VS [F-43m]
functional: DFT-r2SCAN
net moment: 1.20 μB per atom

PbCoRuO6 [P312], -0.75% [0001] uniaxial strain
functional: DFT-r2SCAN
net moment: 0.13 μB per atom

MoV2TaO6 [R3], +1.6% biaxial strain parallel to (0001)
functional: MS2
remark: doubtful: the cells may differ in a second way, such as a distortion that only some of them made, so their differences needn't come from the stated change
net moment: 0.41 μB per atom

NiCuBaF6 [C2]
functional: LDA+U
net moment: 0.33 μB per atom

Pb2Fe3 [R-3m]
functional: MS0
net moment: 1.41 μB per atom

L12 Fe3Ge, -1% [001] uniaxial strain
functional: DFT (LDA)
net moment: 1.40 μB per atom
observed: unstrained Fe3Ge (cubic L1_2 (ε1), Pm-3m): saturation moment per atom = 1.65 μB (0 K)

Au2Ni [C2/m], at 16 gigapascals
functional: DFT-r2SCAN
net moment: 0.17 μB per atom

Co5Ni2Pt2Ru [P4mm]
functional: PBEsol+SOC
net moment: 1.08 μB per atom

Cr2WTaC4 [C2/m]
functional: DFT-r2SCAN
net moment: 0.56 μB per atom

Pu2O2S [P-3m1], +2.4% uniaxial strain along [0001]
functional: optPBE-vdW
net moment: 2.00 μB per atom

Ti2Cu4Ni2B [I4/mmm], on the lattice of Ti2Rh4Ni2B
functional: DFT-r2SCAN
net moment: 0.38 μB per atom

VAsSiO [Pmma]
functional: DFT (LDA)
net moment: 0.31 μB per atom

ZnRhCa2O6 [C2/m], at 2.5 gigapascals
functional: DFT-r2SCAN
net moment: 0.30 μB per atom

InFe2Si [P4/mmm]
functional: PBEsol+SOC
net moment: 0.35 μB per atom

ZnCoTe2 [P-4m2]
functional: DFT-HSE06
net moment: 0.00 μB per atom

Mn2As2O7 (manganese(II) diarsenate) [C2/m], (001)-layered antiferromagnetic order
functional: DFT-HSE06
net moment: 0.00 μB per atom

SrCaNi4F12 [C2/m], +2% biaxial strain in the (001) plane
functional: HLE16
net moment: 0.44 μB per atom

Fe4MnV5 [P4/mmm]
functional: DFT-PBEsol
remark: doubtful
net moment: 0.29 μB per atom

Ga2Fe6N [P4/mmm]
functional: PBEsol+SOC
net moment: 1.01 μB per atom

MnFeSn [Pnma], -3.6% biaxial strain in the (001) plane, other dimensions held
functional: DFT-HSE06
net moment: 2.05 μB per atom

Fe3RhTa4 [P4/mmm], +1.5% [100]/[001] shear strain
functional: DFT-r2SCAN
net moment: 0.52 μB per atom

Al2Fe5Cr [I4/mmm]
functional: DFT-PBEsol
net moment: 0.50 μB per atom

Sc3CoAg2 [P4/mmm]
functional: DFT-PBEsol
net moment: 0.07 μB per atom

IrFe3 [P4/mmm]
functional: DFT (LDA)
net moment: 2.00 μB per atom

TaFeRh6 [P4/mmm]
functional: DFT-PBEsol
net moment: 0.45 μB per atom

Sn4Co3 [R-3m]
functional: DFT-PBEsol
net moment: 0.20 μB per atom

Ga2Co4TaMg [P4/mmm], +2.25% [110] uniaxial strain
functional: DFT-PBEsol
net moment: 0.08 μB per atom

Ga3Pd2Gd [P6/mmm]
functional: DFT-r2SCAN
net moment: 1.19 μB per atom

langasite-type Fe3Sr3Si2SbO14, all spins aligned parallel
functional: rMGGAC
net moment: 0.65 μB per atom

InVF3 [Pm-3m]
functional: TASK
net moment: 0.00 μB per atom

CoUGe [P6_3/mmc]
functional: PBEsol+SOC
net moment: 0.45 μB per atom
observed: CoUGe (orthorhombic TiNiSi-type, Pnma): saturation moment per atom = 0.02333 μB (2 K, magnetization)

ScIrBa2O6 [Fm-3m]
functional: DFT (LDA)
remark: doubtful: a missing or small moment may come from starting with too little spin, or none
net moment: 0.00 μB per atom